Mg2ZnBi2 (Ibam)
functional: r2SCAN+rVV10
L*: 79
redness (a*): 0.00
color parameter b*: -8
CIELAB chroma: 8

tetragonal V4Rh5As5 (vanadium rhodium arsenide) (I-4)
functional: r²SCAN
ΔE_hull: 79 meV/atom
atomisation energy per atom: 4.83 eV atom⁻¹
D_calc: 7.68 g/cm3

hexagonal Ni6Cd2PbTe3O18 (P6_3/m)
functional: r2SCAN+U
average Bader volume of Pb: 22.0 Å3
average Bader volume of Cd: 12.8 Å3
average Bader volume of Ni: 8.8 Å3
average Bader volume of Te: 8.8 Å3
average Bader volume of O: 11.9 Å3

triclinic CoLiP2O7 (P1)
functional: r2SCAN+U
average volume per atom: 10 Å3/atom

rhombohedral intermetallic V3Fe4Zn (R-3m)
functional: r²SCAN
d ln μ/d ln V of the magnetic moment μ: 1.76
incompressibility K: 128 GPa

TlCoVCl6 (C2)
functional: r2SCAN+U+rVV10
electron effective mass at 13° from the normal to the bc plane: 6.8 mₑ
electron effective mass at 13° from the c axis: 25 mₑ
electron effective mass m_e* along the b direction: 33 mₑ

B-type Lu2O3
functional: r²SCAN
dE_g/dP: -0.5 meV/GPa
computed hydrostatic deformation potential of the gap (dE_g/dlnV): 0.09 eV
incompressibility K: 169 GPa
measured: Lu2O3 (Ia-3): bulk modulus = 161 GPa (powder, sonic resonance)

monoclinic Li2CeAcSe4 (lithium cerium actinium selenide) (P2/m)
functional: r2SCAN+rVV10
electron DOS mass m_de: 1.4 mₑ
conduction band effective density of states N_c at 300 K: 4e+19 cm^-3
energy of the next same-spin conduction band above the lowest conduction band: 0.03 eV
ΔE from CBM to opposite-spin CBM: 0.11 eV
DOS effective mass m*_DOS (holes): 17 mₑ
valence band effective density of states N_v at 300 K: 1.7e+21 cm^-3